{"formula": "tetragonal SiS2", "sg": "I-42d", "xc": "DD-r²SCANH", "theoretical band gap [eV]": 4.84}
{"formula": "Nd2P2SeS", "sg": "P-1, No. 2", "xc": "r²SCAN", "remark": "4f levels left out", "theoretical band gap [eV]": 0.60}
{"formula": "AlLi5Se4", "sg": "P2_1/m, No. 11", "observed": "band gap = 3.65 eV (monoclinic Li5GaS4-type, powder, diffuse reflectance spectroscopy)", "xc": "r²SCAN", "theoretical band gap [eV]": 3.50}
{"formula": "Th5O6Se4", "sg": "I4/mmm, No. 139", "xc": "HSE", "theoretical band gap [eV]": 1.77}
{"formula": "Al2Ir2Ca", "sg": "P4/nmm, No. 129", "xc": "GGA-PBE", "theoretical band gap [eV]": 0.00}
{"formula": "Ca3Ti2Ta2N8", "sg": "C2/m", "xc": "HSE", "theoretical band gap [eV]": 1.68}
{"formula": "LuOF", "sg": "F-43m, No. 216", "xc": "HSE", "theoretical band gap [eV]": 7.14}
{"formula": "Nb2O4BrCl", "sg": "P-1, No. 2", "xc": "r²SCAN+rVV10", "theoretical band gap [eV]": 1.93}
{"formula": "Co4FeMnGe2", "sg": "Amm2, No. 38", "case": "no spin", "xc": "r²SCAN", "theoretical band gap [eV]": 0.00}
{"formula": "TlOCl", "sg": "R-3m, No. 166", "xc": "HSE", "theoretical band gap [eV]": 1.91}
{"formula": "AcPbI", "sg": "P-3m1, No. 164", "xc": "r²SCAN+rVV10", "theoretical band gap [eV]": 0.00}
{"formula": "CsAlSe2", "sg": "C2/c", "xc": "DD-RSH-CAM with spin-orbit coupling", "theoretical band gap [eV]": 4.93}